First-principles data

crystal, symmetry, case, method, remark, result, experimental value
AsGaP₂Sb₂, P3m1, -, PBEsol, -, formation energy per atom 0.09 eV per atom, -
BiScO3, R3c, at 5 GPa, PBEsol, -, lattice parameter along the a axis 5.664 Å; lattice constant c 13.95 Å; mass per unit volume 7.761 g/cm^3; mean nearest-neighbor separation 2.093 Å; average Sc-site bond length (6 nearest neighbors) 2.087 Å, -
GeN₈PbSi₄, R3m, -, LDA, -, hole conductivity effective mass (directional harmonic mean) 0.941 m₀, -
Cu₂Fe₂Li₄O₇, C2/c, -, PBE+U, -, cell volume per atom 9.7 Å³ per atom, -
bcc elemental iron, -, -, PBEsol, -, single-crystal elastic constant C12 178.3 GPa; single-crystal elastic constant C44 126.4 GPa; maximum spin magnetic moment on a single atom 2.070 μB, "C12 = 138.1 GPa (bcc), C44 = 116.4 GPa (bcc, single crystal, 298 K), ordered moment = 2.18 μB (for Fe, spin moment, 3d plus 4s, neutron diffraction)"
dimanganese antimonide (Mn₂Sb), P4/nmm, -, PBE, not the ground state, electronic DOS in a window of about ±0.2 eV centered on the Fermi energy 0.902 states/eV per atom; DOS spin polarization near E_F -16.25 %; maximum spin magnetic moment on a single atom 2.887 μB, "ordered moment = 3.9 μB (Cu2Sb type, for Mn, Mn2 site, antiparallel to Mn1)"
AlAs₂In₂P, Cm, at 2 GPa, PBE, -, cell volume per atom 25.5 Å³ per atom, -
GeO₈SiSn₂, P2/m, -, MACE-MPA-0 (machine-learned potential), without LO-TO splitting, highest optical phonon frequency at Γ 797 cm^-1, -
AuAg2In, Fm-3m, -, WC, -, cell volume per atom 18.0 Å³ per atom, -
MoS₄W, -, "isolated sheet, +1% uniaxial strain along a shortest lattice vector", WC, -, computed band gap 1.78 eV, -
InKRh, F-43m, -, SevenNet-0 (machine-learned potential), -, formation energy per atom 0.25 eV per atom, -
C₂SiTi, P3m1, -1.5% biaxial strain in the (0001) plane, GW (G₀W₀@PBEsol), -, computed minimum direct band gap 1.787 eV, -
Cr3NiBi4, P-3m1, -, PBEsol, -, electronic DOS in a window of about ±0.2 eV centered on the Fermi energy 0.543 states/eV per atom; DOS spin polarization near E_F 38.43 %; maximum spin magnetic moment on a single atom 3.201 μB, -
lead metastannate (PbSnO₃), Amm2, -, LAK, -, cell volume per atom 14.0 Å³ per atom, PbSnO3 (Fd-3m): volume = 15.39 Å³/atom (diffraction)
Co₃PdPt₃, R3, on the lattice of Co3PdNi3, PBEsol, -, magnetic moment 0.81 μB per atom, -
Ba₂O₆TaZr, P4/mmm, at 2.5 GPa, CHGNet 0.3.0 (machine-learned potential), -, cell volume per atom 14.5 Å³ per atom, -
2H-stannic sulfide, P-3m1, "+1.6% biaxial strain in the (0001) plane, other dimensions held", PBEsol+D3, -, computed band gap 1.03 eV, "SnS2 (P-3m1): band gap = 2.21 eV (single crystal, grown by chemical vapor transport)"
InPS₄, I-4, at 3 GPa, HSE06@PBE, -, computed minimum direct band gap 3.465 eV, InPS4 (I-4) at ambient pressure: band gap = 3.44 eV
NPb₃Sb, Pm-3m, -, r2SCAN, without LO-TO splitting, highest optical phonon frequency at Γ 74 cm^-1, -
AlN₂Sc, Pmc2₁, Pm order with 67% unlike pairs, PBE, -, mass per unit volume 3.357 g/cm^3; mean nearest-neighbor separation 1.948 Å, -
IScSe₂Sn, I-4m2, -, PBEsol, -, lattice parameter along the a axis 4.409 Å; lattice constant c 16.68 Å; mass per unit volume 4.593 g/cm^3; mean nearest-neighbor separation 2.735 Å, -
Co3RuSi8, Pmmm, -, PET-OMat-S (machine-learned potential), without LO-TO splitting, highest optical phonon frequency at Γ 360 cm^-1, -
rock-salt scandium monophosphide, Fm-3m, -, r2SCAN, -, formation energy per atom -1.70 eV per atom, "formation enthalpy = -343 kJ/mol (298 K, Knudsen effusion at 1767-2209 K)"
Ge₂MgSc, Amm2, -1.6% biaxial strain in the (001) plane, LDA, -, electronic DOS in a window of about ±0.2 eV centered on the Fermi energy 0.431 states/eV per atom; mean magnitude of the group velocity on the Fermi surface 4.511 10⁵ m/s, -